Ga4AlAs5 (Cm)
functional: PBEsol
remark: doubtful: it relaxed to a cell whose proportions differ from the given one's by over 8%; without LO-TO splitting
highest optical phonon frequency at Γ: 368 cm⁻¹

cubic boron nitride, silicon substitutional on nitrogen, 1-in-27 replacement
functional: PBE
remark: doubtful: the moment doesn't fit the electron count, so bands are partly filled on this k-mesh
M_tot per cell: 0.778 μB
largest on-site spin moment: 0.237 μB

NbWS4 (Pmmn), neutral W-on-Nb antisite, 24-atom cell, from the pure elements
functional: PBE+D3(BJ)
ΔEf: 0.63 eV

cobalt disilicide (CoSi2) (I4/mmm, tetragonal), germanium substitutional on silicon, doped at 1 in 16, biaxially strained by +1% in the (001) plane
functional: MACE-MPA-0 (machine-learned potential)
substitution energy: 0.68 eV

Mg4 O8 Si1 Sn1 (P2/m, monoclinic), neutral silicon-on-magnesium antisite defect (6-fold site), 28-atom host supercell, chemical potentials taken from the elemental phases
functional: PBE
ΔEf: 4.99 eV

ε-gallium monotelluride (P-6m2, hexagonal)
functional: LDA
volume: 29.3 Å³ per atom
measured: GaTe (C2/m): volume = 29.94 Å³/atom (diffraction)

indium monoantimonide (InSb), slab cut parallel to the (110) plane, ≈9 Å thick, Sb → N substitution at the outermost Sb sites
functional: PBE
WF: 4.65 eV

As1 Nb3 P2 (Imm2, orthorhombic)
functional: PBE
remark: doubtful: it includes the strain energy of another functional's geometry
E_form: -0.92 eV/atom

Ba1 O12 Pb3 S4 (Pm, monoclinic)
functional: LDA
remark: doubtful: it includes the strain energy of another functional's geometry
ΔE_mix vs. Pnma PbSO3 and Pnma BaSO3: -2.142 meV per atom

O2 S1 Te1 Zr2 (P21, monoclinic), (1 0 0) surface plane, film 11.6 angstroms in thickness
functional: LDA
CBM depth below vacuum: 4.56 eV

Co1 Cu2 (Fm-3m, cubic)
functional: MACE-MPA-0 (machine-learned potential)
bulk elastic modulus: 88 GPa

Si5GeN8 (Pm)
functional: r2SCAN
theoretical E_gap: 4.68 eV

Ga3AlAs4 (P3m1), neutral As vacancy (site 1 of 4), 32-atom cell
functional: HSE06
remark: doubtful
M_tot per cell: 0.500 μB
largest on-site spin moment: 0.040 μB

gold (Au), slab cut parallel to the (111) plane, ca. 12 Å thick
functional: PW91
average DOS within approximately ±0.2 eV of the Fermi level: 0.293 states/eV per atom

Mo1 N2 V1 (P63/mmc, hexagonal), neutral vanadium-on-molybdenum antisite defect, 32 atoms per supercell
functional: r2SCAN
average DOS within approximately ±0.4 eV of the Fermi level: 0.287 states/eV per atom

Al1 Bi1 Li1 O6 Ta1 (P4mm, tetragonal)
functional: PBE
lattice constant a: 3.943 angstrom
length of lattice vector c: 7.787 angstrom
crystal density: 7.132 g/cm^3
average nearest-neighbor distance: 2.009 angstrom
average distance from Li to its 12 nearest neighbors: 2.728 angstrom

GeSc2SeS3 (Imm2)
functional: LDA
remark: doubtful: it includes the strain energy of another functional's geometry
ΔE_mix vs. I-4m2 GeSc2Se4 and I-4m2 GeSc2S4: 23.12 meV per atom

Al1 In1 S4 Zn1 (R3m, rhombohedral)
functional: PBE
lattice constant a: 3.953 angstrom
length of lattice vector c: 32.48 angstrom

brookite titanium(IV) oxide (Pbca, orthorhombic), (0 1 0) surface plane, film 9.2 angstroms in thickness
functional: r2SCAN
theoretical smallest direct gap: 3.048 eV
measured: bulk TiO2 (brookite, Pbca): band gap = 3.2 eV (direct)

CdSnTe3 (R3m), (11-20) surface, 8.9 Å film
functional: PBE
surface energy σ: -0.01 J m⁻²

Sc2AlGaO6 (R3)
functional: PBEsol
static dielectric constant κ: 16.4

ordered Ta0.25Nb0.75Sb (Pmm2, orthorhombic), neutral antimony-on-tantalum antisite defect, 32 atoms per supercell
functional: PBE
average nearest-neighbor outward relaxation at the defect site: 0.104 angstrom
largest displacement of a host atom: 0.194 angstrom

ordered Zr0.5Ti0.5 (P-3m1, trigonal), (10-10) surface plane, film 7.9 angstroms in thickness
functional: EAM (force field)
surface energy σ: 1.32 J m⁻²

Ga1 Ta3 Zn1 (Cmmm, orthorhombic)
functional: PBEsol
volume: 16.1 Å³ per atom